First-principles data

With r2SCAN, we obtain for Li2TeO4 (C2/m) a density ρ of 4.41 g/cm^3 and a cohesion energy of 4.04 eV per atom. Experiment gives Li2TeO4 (tetragonal, distorted inverse spinel, P4122) a density of 4.48 g/cm³ (measured density).
Calculations on MgNiPdSn (F-43m) with r2SCAN yield a density ρ of 8.21 g/cm^3, a formation energy with respect to competing phases of 56 meV per atom, a cohesion energy of 3.85 eV per atom and a density of states at the Fermi level of 0.42 per eV per atom.
Calculations on AgP2 (P2_1/c) with r2SCAN yield an electron effective mass for density of states calculations of 0.94 mₑ, an electron effective mass in the lightest direction of 0.36 mₑ, a largest principal value of the conduction-band effective mass tensor of 1.01 mₑ, an energy separation to the next conduction band at the CBM of 0.61 eV, a hole density-of-states effective mass of 0.78 mₑ and a minimum eigenvalue of the hole effective-mass tensor of 0.29 mₑ.
Calculations on K2Pd(CN)4 (P2_1/c) with HSE06 (remark: without LO-TO splitting) yield a highest optical phonon frequency at Γ of 2263 cm-1.
Calculations on Co2AlGe2 (P-3m1) with r2SCAN yield a mean atomic volume of 13.2 Å^3/atom.
Calculations on Rb2AuAs (Cmcm) with r2SCAN+rVV10 yield a lowest Γ-point optical vibrational wavenumber of 43 cm-1 and a highest Γ-point phonon frequency including LO–TO splitting of 222 cm-1.
With r2SCAN, we obtain for Zr2ZnGa3Al2 (I4mm) a ΔE_f of -0.52 eV per atom.
Calculations on SrCaP2O7 (C2) with r2SCAN (remark: without LO-TO splitting) yield a highest optical phonon frequency at Γ of 1111 cm-1.
With PBEsol, we obtain for Lu2SnC (P6_3/mmc) a direction-averaged CLTE (PBEsol, full QHA, T = 300 K) of 11.0 ppm/°C and a fraction of the positive thermal expansion canceled by negative-Grüneisen modes at 300 K (PBEsol) of 0.0 %.
Calculations on SbAs3Te6 (P3m1) with r2SCAN, averaged at 300 K yield an average hole effective mass of 0.35 mₑ.
Calculations on YAgS2 (I4_1md) with r2SCAN yield an ε_∞ of 6.84, a frequency of the lowest-lying optical mode of 5 cm-1, a highest Γ-point phonon frequency including LO–TO splitting of 345 cm-1 and an in-phase vibration frequency of Ag and its periodic replicas of 48 cm-1.
Calculations on YZnON (P3m1) with r2SCAN yield a density ρ of 5.73 g/cm^3, a formation energy with respect to competing phases of 65 meV per atom and a cohesion energy of 5.22 eV per atom.
With DD-r2SCANH with spin-orbit coupling, we obtain for LiBTe2 (I-42d) an E_g^dir − E_g (DD-r2SCANH) of 0.00 eV.
Calculations on LiSn (I2_13) with r2SCAN yield a mean atomic volume of 20.9 Å^3/atom. In experiments on LiSn (P2/m), the volume is 20.53 Å³/atom (diffraction).
Calculations on Pd5PbSi (P4/mmm) with phonons alone in PBEsol, at 300 K yield a 300 K mean free path of conduction electrons of 27.3 nm.
Calculations on rhombohedral NaAsF6 (R-3) with r2SCAN yield an ε(0) of 3.5.